r²SCAN run on TiPt₃Si₄ in Pm, ε_biax = +3% in the (001) plane, all other strains zero finished: density of states within about 0.2 eV of the Fermi level = 0.519 states/eV per atom
r2SCAN+rVV10 run on ScBN₂ in Pmn2₁ finished: hole mass (harmonic mean over directions) = 0.460 m_e
r²SCAN run on InS, sheet, uniaxially strained in-plane by -1.5%, normal to a shortest lattice vector finished: ionization energy = 6.65 eV
r²SCAN run on CoPdNi₂ in C2/m, +2% [100] uniaxial strain finished: density of states within about 0.2 eV of the Fermi level = 1.027 states/eV per atom, mean Fermi velocity = 2.968 10⁵ m/s, spin polarisation near the Fermi level = -73.21 %, largest spin moment on one atom = 2.102 μB
WC run on CdZnS₂ in P3m1, +0.75% [1-100] uniaxial strain finished: hole mass (harmonic mean over directions) = 0.374 m_e
GGA-PBEsol run on VTaO4 in I-4m2 finished: lattice constant a = 3.873 Å, lattice constant c = 9.656 Å, density = 6.784 g/cm³, mean distance to the nearest neighbour = 1.975 Å, shortest distance from V to its first shell of neighbours = 1.981 Å, longest distance from V to its first shell of neighbours = 2.057 Å
MACE-MPA-0 (machine-learned potential) run on YGaAl2N4 in Pmmm finished: formation energy = -0.84 eV/atom
PBE+D3(BJ) run on orthorhombic SiS₂ in Ibam finished: lattice constant a = 5.407 Å, lattice constant b = 9.564 Å, lattice constant c = 5.527 Å, density = 2.143 g/cm³, mean distance to the nearest neighbour = 2.142 Å, shortest distance from Si to its first shell of neighbours = 2.142 Å; vs observed: a = 5.564 Å (structure determination, on the paper's own axes), density 2.02 g/cm³ (orthorhombic)
LAK run on MoP in P6₃/mmc finished: formation energy = -0.57 eV/atom
GGA-PBEsol run on Ta3Nb2VN6 in P-6, -1% uniaxial strain along [0001] finished: volume = 10.9 Å³/atom
rigid-ion Morse (force field) run on SnSiO4 in P21, -0.5% biaxial strain in the (010) plane (remark: doubtful: it relaxed to a cell whose proportions differ from the given one's by over 8%) finished: energy relative to the unstrained cell = 0.108 meV/atom, mean in-plane stress, positive in tension = -0.254 GPa
r²SCAN run on Mg₇S₆Se in Imm2 finished: volume = 23.1 Å³/atom
PET-OMat-S (machine-learned potential) run on Y3Sc3InN7 in R3m, -0.75% biaxial strain in the (0001) plane finished: energy relative to the unstrained cell = 1.789 meV/atom, mean in-plane stress, positive in tension = -2.958 GPa
r2SCAN+rVV10 run on SnWS2Se2 in P3m1 finished: lowest optical phonon at the zone centre (negative if imaginary) = 24.10 cm⁻¹
MACE-MPA-0+D3(BJ) (machine-learned potential) run on RbKCd₂F₆ in Fm-3m finished: volume = 17.8 Å³/atom
PET-OMat-S (machine-learned potential) run on Ga₃Al₃AsP₅ in P1 finished: volume = 21.3 Å³/atom
GGA-PBE run on RuFeNiAl in F-43m finished: lattice constant a = 5.881 Å, density = 7.922 g/cm³, mean distance to the nearest neighbour = 2.546 Å, shortest distance from Al to its first shell of neighbours = 2.546 Å, longest distance from Al to its first shell of neighbours = 2.546 Å
GGA-PBE run on RuNi6Al in P4/mmm, -0.8% uniaxial strain along [110] finished: mean transverse strain = 0.314 %
GFN1-xTB (tight binding) run on In₄P₃Sb in Cm (remark: without LO-TO splitting) finished: highest zone-center phonon frequency = 339 cm-1
GGA-PBE run on HfCoNiSi2 in I-4m2, +3.6% biaxial strain in the (110) plane finished: net magnetic moment = 0.10 μB/atom
LDA run on InGa₂PBi₂ in I-4m2, ε_biax = -3% in the (001) plane (remark: doubtful: the average over energy may be far from the value at the Fermi level itself, and can even change the other way) finished: density of states within about 0.2 eV of the Fermi level = 0.190 states/eV per atom
MACE-MPA-0 (machine-learned potential) run on Cd₄SeTe₃ in P3m1, ε_biax = -1% in the (0001) plane (remark: without LO-TO splitting) finished: highest zone-center phonon frequency = 171 cm-1
GGA-PBE run on BaSrZr2O6 in Amm2, +0.8% biaxial strain in the (100) plane finished: volume = 15.1 Å³/atom
GGA-PBE run on InGa2N3 in Cm, -2% biaxial strain in the (100) plane finished: mean electron effective mass = 0.08 m_e